Calculated properties

compound  symmetry  system  method  remark  result  lab value
CrMo3N4  P-6m2  -  DFT-PBE  -  density of states within about 0.2 eV of the Fermi level 0.550 states/eV per atom  -
rock-salt CaSe  Fm-3m  -  MACE-MPA-0+D3(BJ) (machine-learned potential)  -  volume 25.6 Å³/atom  -
Pb2NbRuO6  P4/mmm  -  DFT-PBE  -  density 8.920 g/cm³; mean distance to the nearest neighbour 2.143 Å; lattice constant a 4.047 Å; lattice constant c 8.006 Å; mean distance from the Ru site to its 6 nearest neighbours 2.027 Å  -
Pt3NiGe2Si2  Pm  -2.4% uniaxial strain along [001]  DFT-PBEsol  -  volume 14.7 Å³/atom  -
B2 RuZr  Pm-3m  -  DFT-PBEsol  -  volume 16.9 Å³/atom  volume = 17.16 Å³/atom (diffraction)
half-Heusler niobium iron antimonide  -  -  DFT-PBE  without LO-TO splitting  highest zone-center phonon 256 cm-1  -
C49-titanium disilicide  -  +1.5% axial strain in the [010] direction  DFT-PBE  -  calculated band gap 0.00 eV  unstrained TiSi2 (C49, Cmcm): band gap = 0 eV (metallic, no gap)
TiSiO4  F-43m  -  DFT (LDA)  -  electron effective mass 3.30 m_e  -
MoCrB8  C2/m  -  DFT-PBEsol  -  volume 7.9 Å³/atom  -
LuYLa2O6  Cm  -  HSE06@PBE  -  calculated smallest direct gap 5.959 eV  -
NaSr2CBr  P4mm  -  DFT-PBE  -  volume 30.8 Å³/atom  -
LiAg2Ga  Fm-3m  -  DFT-PBEsol  -  volume 15.3 Å³/atom  -
SnCdO2  P4mm  -  DFT (LDA)  -  volume 16.1 Å³/atom  -
In3P2As  C222_1  -  PET-OMat-S (machine-learned potential)  -  formation energy -0.23 eV/atom  -
Li3CsS2  P-3m1  +2% (0001) biaxial strain, out-of-plane dimension fixed  DFT (LDA)  -  calculated band gap 2.42 eV  -
Ta3WSe4Te4  P3m1  -  LAK  -  calculated band gap 0.00 eV  -